When As₂Ba₂Cd [Cmc2₁] is calculated with HSE06, the calculated smallest valence-to-conduction band separation at the same k-point is 1.03 eV, the crystallographic density D_x is 5.43 g/cm3 and the energy relative to the most stable decomposition products is -76 meV per atom.
We ran HSE06 on Zn2HfS4 [P-3m1] and found that its calculated smallest valence-to-conduction band separation at the same k-point is 2.52 eV.
We ran HSE06 on Ag₃BrTe [R3] and found that its calculated smallest valence-to-conduction band separation at the same k-point is 1.72 eV.
We ran HSE06+D3 on FrAlHBr3 [P21/c] and found that its calculated smallest valence-to-conduction band separation at the same k-point is 6.32 eV and its crystallographic density D_x is 4.28 g/cm3.
We ran r2SCAN on AuLaSn [F4̄3m] and found that its calculated smallest valence-to-conduction band separation at the same k-point is 0.35 eV.
When Ca₂MnN₄Ti [R3̄m] is calculated with r2SCAN, the calculated smallest valence-to-conduction band separation at the same k-point is 1.38 eV.
We ran r2SCAN on KPtScSn [F4̄3m] and found that its calculated smallest valence-to-conduction band separation at the same k-point is 0.47 eV.
We ran HSEsol on NaZnP [P213] and found that its calculated smallest valence-to-conduction band separation at the same k-point is 2.22 eV, its crystallographic density D_x is 3.21 g/cm3 and its energy relative to the most stable decomposition products is 78 meV per atom.
We ran HSE06 on cesium tribromogermanate [Pmn2₁] and found that its calculated smallest valence-to-conduction band separation at the same k-point is 4.26 eV.
In the lab, AgF2 (alpha-AgF2, Pbca) shows a band gap of 2.2 eV (ceramic, spectroscopic ellipsometry). When AgF2 [P42/mnm] is calculated with r2SCAN, the calculated smallest valence-to-conduction band separation at the same k-point is 0.23 eV.
When zinc fluorogermanate [R3] is calculated with HSE06, the calculated smallest valence-to-conduction band separation at the same k-point is 7.31 eV, the crystallographic density D_x is 4.41 g/cm3 and the energy relative to the most stable decomposition products is 16 meV per atom.
Experiment gives NaSbS2 (alloy, Fm-3m) a smallest direct gap of 2.0 eV (film, optical absorption). We ran r2SCAN on sodium metathioantimonite [C2] and found that its calculated smallest valence-to-conduction band separation at the same k-point is 1.65 eV.
We ran r2SCAN+U on F₄LiV [P2₁/c] and found that its calculated smallest valence-to-conduction band separation at the same k-point is 1.79 eV.
When CaMn₃O₆ [R3] is calculated with r2SCAN, the calculated smallest valence-to-conduction band separation at the same k-point is 1.07 eV.
We ran r2SCAN+rVV10 on O₇P₂V [P2₁] and found that its calculated smallest valence-to-conduction band separation at the same k-point is 0.60 eV.
We ran HSEsol on CsAu5S4 [P2/m] and found that its calculated smallest valence-to-conduction band separation at the same k-point is 2.26 eV, its calculated energy gap including spin-orbit interaction is 1.97 eV, its crystallographic density D_x is 7.77 g/cm3 and its energy relative to the most stable decomposition products is 38 meV per atom.
When L21 Fe₂GaTa (ISPIN = 1) is calculated with r2SCAN, the calculated smallest valence-to-conduction band separation at the same k-point is 0.45 eV.
We ran HSE06 on Ba₂C₂S [P4/nmm] and found that its calculated smallest valence-to-conduction band separation at the same k-point is 2.94 eV.
We ran HSE06 on Li2IBr [R-3m] and found that its calculated smallest valence-to-conduction band separation at the same k-point is 4.67 eV.
When Bi₂CaMn₂ [P3̄m1] is calculated with r2SCAN+rVV10, the calculated smallest valence-to-conduction band separation at the same k-point is 0.97 eV.
We ran HSE06 on PtIn2Se4 [C2/m] and found that its calculated smallest valence-to-conduction band separation at the same k-point is 2.00 eV.
We ran r2SCAN on AgCrS₄Ti [I2₁2₁2₁] and found that its calculated smallest valence-to-conduction band separation at the same k-point is 0.18 eV.
Experiment gives Br6TeTl2 (P4/mnc) an optical gap of 2.06 eV (optical). When Br₆TeTl₂ [P4/mnc] is calculated with HSE06, the calculated smallest valence-to-conduction band separation at the same k-point is 2.84 eV.
We ran HSE06 on N₄Na₃NbSn₂ [P3̄m1] and found that its calculated smallest valence-to-conduction band separation at the same k-point is 1.92 eV.